Simulation summary

| formula | symmetry | case | theory | remark | result | lab value |
|---|---|---|---|---|---|---|
| K<sub>4</sub>AuInSn<sub>3</sub> | Cc | - | DFT-PBE | - | calculated electronic band gap 0.52 eV | - |
| calcium hexafluorozirconate | Ia-3 | - | r2SCAN0 | - | magnetization M 0.00 Bohr magnetons per atom | - |
| LiRhAl<sub>2</sub> | Fm-3m | - | DFT (r2SCAN) | - | mean atomic volume 13.4 A^3/atom | volume = 13.35 Å³/atom (diffraction) |
| LiMnCrCl6 | R3 | - | DFT (r2SCAN) | - | calculated direct band gap 2.64 eV | - |
| NaNi<sub>3</sub>O<sub>4</sub> | Immm | - | r2SCAN+U | - | magnetization M 0.12 Bohr magnetons per atom | - |
| Hf3Ga2 | P4/mbm | - | DFT (r2SCAN) | - | mean atomic volume 19.1 A^3/atom | - |
| bismuth diselenide | C2/m | - | r2SCAN+rVV10 | the crystal is unstable | energy release (−ΔE) on reactive uptake of O<sub>2</sub> 3.48 eV per molecule | - |
| KBaAs | P6<sub>3</sub>/mmc | - | DD-r2SCANH with spin-orbit coupling | - | calculated electronic band gap 1.47 eV | - |
| LiNiCoO<sub>3</sub> | C2/m | - | r2SCAN+U | - | density 5.63 g/cm^3; energy relative to competing phases 26 meV/atom | - |
| lithium tetrafluoroborate | P3<sub>1</sub>21 | - | DFT (r2SCAN) | - | mean atomic volume 12.2 A^3/atom | volume = 12.67 Å³/atom (200 K, diffraction) |
| CsFeO<sub>2</sub> | I-42d | transition: Néel | r2SCAN+U fit to orders, Monte Carlo | - | antiferromagnetic ordering temperature T_N by total-energy mapping 842 K | - |
| KBa3CuO4 | I4mm | - | DFT (r2SCAN) | - | density 5.20 g/cm^3; energy relative to competing phases 10 meV/atom | - |
| Na<sub>3</sub>Mg<sub>2</sub>SbO<sub>6</sub> | C2/m | - | DFT-PBE | - | calculated electronic band gap 3.08 eV | - |
| strontium monofluoride | Fm-3m | - | DFT-PBE | - | E<sub>f</sub> -2.35 eV per atom | - |
| NaUF<sub>6</sub> | R-3 | - | r2SCAN+rVV10 | - | mean atomic volume 15.5 A^3/atom | - |
| Sr<sub>3</sub>In<sub>2</sub>P<sub>4</sub> | Pnnm | - | DFT (r2SCAN) | - | mean atomic volume 27.1 A^3/atom | - |